DFT results

Within r2SCAN+D3(BJ), GaBiSeO6 (No. 149) is found to have a theoretical direct gap E_g,dir of 2.188 eV.
Within PET-OMat-S (machine-learned potential), the rubidium beryllium chloride RbBeCl3 (No. 36) (remark: without LO-TO splitting) is found to have a highest optical phonon frequency at Γ of 610 cm-1.
the Ni-Zn-Al compound NiZnAl (No. 131) was studied in SCAN, where its ΔH_f equals -0.4 eV atom⁻¹.
PdBaSiGe2 (No. 107) (+3% (100) biaxial strain, out-of-plane dimension fixed) was studied in DFT-HSE06, where its lowest zone-centre optic mode frequency (negative when imaginary) equals 91.72 cm-1.
Sn4SSe7 (P3m1) (on the lattice of Pt4SSe7) was studied in DFT-r2SCAN, where its density of electronic states g(E) within roughly 0.4 eV on either side of the Fermi level equals 0.098 states/eV per atom.
Al4P2AsSb (No. 160) (+1.5% (0001) biaxial strain) was studied in DFT-HSE06, where its theoretical bandgap equals 1.1 eV.
Within SevenNet-l3i5 (machine-learned potential), the cadmium ruthenium fluoride CdRuF6 (No. 148) is found to have a bulk modulus K of 18 GPa.
Within r2SCAN0, half-Heusler yttrium platinum antimonide is found to have a theoretical bandgap of 1.6 eV. Experimentally, it has a band gap of 0.16 eV (high-temperature resistivity).
hcp Ag (P63/mmc) (+2% biaxial strain in the (11-20) plane) was studied in PET-OMat-S (machine-learned potential), where its lowest zone-centre optic mode frequency (negative when imaginary) equals 57.01 cm-1.
Pd2Zn3 (P-3m1) was studied in HSE03, where its bulk modulus K equals 104 GPa.
Within DFT-PBEsol, TaRh2Zn (I4/mmm) is found to have a bulk modulus K of 242 GPa.
Within DFT-PBEsol, the titanium rhodium copper silicide TiRhCuSi2 (No. 119) (with the lattice vectors of ZrRhCuSi2) is found to have a (ρλ)_c of 15.72 10⁻¹⁶ Ω m².
Within DFT-HSE06, the calcium magnesium telluride Ca3MgTe4 (No. 221) (remark: doubtful: it includes the strain energy of another functional's geometry) is found to have an excess enthalpy over a mechanical mixture of Fm-3m CaTe and Fm-3m MgTe of 38.48 meV atom⁻¹.
La2OCl (No. 166) was studied in DFT-r2SCAN, where its ΔH_f equals -2.4 eV atom⁻¹.
Within DFT-HSE06, Pb7Si3 (R3m) is found to have a density of electronic states g(E) within roughly 0.2 eV on either side of the Fermi level of 0.322 states/eV per atom.
Within PET-OMat-S (machine-learned potential), the zirconium nickel phosphide ZrNi2P2 (No. 164) is found to have a volume of 14 Å³ per atom.
Within HSE06+D3, CS14 (R-3m) (at 6 GPa) is found to have a volume change of -27.98 %.
Within DFT-HSE06, LuAuGe (P63mc) is found to have a theoretical bandgap of 0.0 eV.
Within HSE12s+SOC, TlBa2SbO6 (No. 87) (at p = 12 GPa) is found to have a volume of 14 Å³ per atom.
Within HSEsol, the francium platinum hydride FrPtH2 (No. 63) is found to have a theoretical bandgap of 0.0 eV.
Within r2SCAN+rVV10, the hafnium iridium boride HfIr2B2 (No. 139) (with the lattice vectors of HfCo2B2) is found to have a density of electronic states g(E) within roughly 0.2 eV on either side of the Fermi level of 0.351 states/eV per atom.
Within PET-OMat-S (machine-learned potential), La6N2Se3S (C2) (remark: without LO-TO splitting) is found to have a highest optical phonon frequency at Γ of 278 cm-1.
the Ni-Au-Pd compound Ni3Au3Pd2 (No. 21) was studied in DFT-PBEsol, where its total magnetic moment per atom equals 0.2 μB per atom.
Within r2SCAN+D3(BJ), Cu2SiO3 (No. 36) (-0.8% (100) biaxial strain) is found to have an E_strained − E_unstrained of 0.930 meV atom⁻¹ and a mean in-plane stress (negative in compression) of -1.205 GPa.